HSEsol predicts that rhombohedral Al5P3As2 in #160 (+2% uniaxial strain along [0001], other dimensions held) has a theoretical smallest direct gap of 2.828 eV.
rigid-ion Morse (force field) predicts that wurtzite magnesium oxide (+2% biaxial strain in the (10-10) plane, other dimensions held) has a lowest zone-centre optic mode frequency (negative when imaginary) of 156.4 cm⁻¹.
r²SCAN predicts that tetragonal KNa3Ga6 in #107 (remark: doubtful: the gap is so narrow that the bands may be crossed or inverted) has a theoretical smallest direct gap of 0.557 eV.
r2SCAN+D3(BJ) gives Mo4Se7Te in Cm (-1% uniaxial strain along [001]) a volume of 21 Å³/atom.
PBE gives orthorhombic InGaAlP3 in #44 (+1.5% biaxial strain in the (001) plane) a volume of 23 Å³/atom.
LDA gives tetragonal SnIn2Te4 in #119 (remark: doubtful: it includes the strain energy of another functional's geometry) a ΔE_f of -0.2 eV atom⁻¹.
PBE+D3(BJ) gives trigonal W4S7Se in #156 (+2.4% uniaxial strain along [1-100], other dimensions held) a strain energy of 7.078 meV atom⁻¹ and a stress along the uniaxial loading direction (positive for tension) of 5.466 GPa.
HSE06@PBE gives LuAgSe2 in P212121 (+2.4% uniaxial strain along [100], other dimensions held) a theoretical band-gap energy of 2.2 eV.
PBEsol predicts that ReO3-type tungsten trioxide (-0.5% uniaxial strain along [110]) (remark: without LO-TO splitting) has a highest-frequency Γ mode without LO–TO splitting of 572 cm⁻¹.
PET-OMAD-S+D3(BJ) (machine-learned potential) predicts that Al2PAs in R3m has a single-crystal elastic constant C44 of 33.71 GPa, a ν_H of 0.292, a H_V (empirical estimate) of 5.818 GPa, a polycrystalline longitudinal sound velocity of 6.453 km s⁻¹, a v_t (polycrystal) of 3.497 km s⁻¹ and an elastic Debye temperature θ_D of 420.7 K.
r²SCAN gives TaNb3As2Bi2 in Cm (remark: doubtful: it includes the strain energy of another functional's geometry) a ΔE_f of -0.2 eV atom⁻¹.
MACE-MPA-0 (machine-learned potential) gives hexagonal Nb5N6 in #193 (-1.6% biaxial strain in the (10-10) plane) a volume of 11 Å³/atom. Experimentally, unstrained Nb5N6 (P63/mcm) has a volume of 11.02 Å³/atom (diffraction).
MACE-MPA-0 (machine-learned potential) predicts that tetragonal Pt5InAs in #123 (+2% biaxial strain in the (100) plane) has a strain energy of 7.030 meV atom⁻¹ and an average in-plane normal stress (+ tensile, − compressive) of 3.199 GPa.
PBE gives monoclinic Sn2Ge3Pb3 in #6 a volume of 34 Å³/atom.
rVV10 predicts that trigonal WMoN2 in #156 has a volume of 12 Å³/atom.
PBEsol predicts that orthorhombic HfZr2TiO8 in #25 (at 6 GPa) has an a-axis length of 3.518 angstrom, a lattice constant b of 4.955 angstrom, a unit cell dimension c of 6.981 angstrom, a crystal density of 7.324 g/cm^3, a mean NN distance of 2.114 angstrom and a minimum distance from O to its nearest neighbors of 2.074 angstrom.
TPSS predicts that dhcp gold has a density of states within about 0.2 eV of the Fermi energy of 0.290 states/eV per atom.
PBEsol predicts that an isolated sheet of BiScSTe2 (+3% biaxial strain in its plane) has a CBM effective mass of 0.14 m0.
r2SCAN+D4 gives zinc-blende GaP in F-43m a ν_H of 0.239, a H_V (empirical estimate) of 8.871 GPa, a polycrystalline longitudinal sound velocity of 6.397 km s⁻¹, a v_t (polycrystal) of 3.747 km s⁻¹ and an elastic Debye temperature θ_D of 455.8 K. As measured, GaP (F-43m) has a Poisson's ratio of 0.31 (single crystal), a Knoop hardness of 8.24 GPa, a longitudinal speed of sound of 6.32 km/s (298 K), a transverse speed of sound of 3.75 km/s and a Debye temperature of 445 K (cubic, 300 K).
PET-OMAD-S (machine-learned potential) predicts that Ni4N in P-43m (+2% biaxial strain in the (001) plane, other dimensions held) has a strain energy of 9.698 meV atom⁻¹ and an average in-plane normal stress (+ tensile, − compressive) of 7.130 GPa.
PBEsol gives monoclinic Cu2NCl in #5 a volume of 14 Å³/atom.
PBEsol predicts that monoclinic Cu2In2S3Se in #5 (+0.5% uniaxial strain along [010]) has a lowest zone-centre optic mode frequency (negative when imaginary) of 66.58 cm⁻¹.
PBEsol predicts that hexagonal tungsten mononitride in #187 (+1.5% biaxial strain in the (0001) plane) has a density of states within about 0.2 eV of the Fermi energy of 0.493 states/eV per atom, an avg. Fermi velocity v_F of 7.172 10⁵ m/s, a strain energy of 9.039 meV atom⁻¹ and an average in-plane normal stress (+ tensile, − compressive) of 9.522 GPa.
PBE gives orthorhombic TaGeSi in #26 (on the lattice of MoGeSi) a density of states within about 0.4 eV of the Fermi energy of 0.434 states/eV per atom.